Simulation summary

Compound	Symmetry	lab value	Functional	Result
Sr3MoN4	C2/c	volume = 18.70 Å³/atom (293 K, diffraction)	r²SCAN	volume 18.8 Å^3/atom
ZnInAsTe	R3m	-	TASK	calculated Eg,dir^TASK − Eg,fund^TASK 0.00 eV
B6As	R-3m	thermal conductivity = 1.2 W/(cm K) (rhombohedral)	Boltzmann equation in r2SCAN	relative coherence contribution to the lattice thermal conductivity at 300 K (BTE, r2SCAN) 0.00 %; highest-to-lowest directional ratio of lattice thermal conductivity κl at 300 K obtained by solving the BTE with r2SCAN force constants 1.21; 300 K lattice thermal conductivity (LTC) in the lowest-κ direction from r2SCAN Boltzmann transport calculations 121.77 W/mK; average phonon broadening relative to mode frequency at 300 K from the BTE with the r2SCAN functional 0.20 %; mean phonon thermal conductivity at 300 K calculated with the r2SCAN functional 139.19 W/mK
orthorhombic InS	Pnnm	band gap = 1.9 eV (orthorhombic)	G0W0 with spin-orbit coupling	calculated band gap 1.96 eV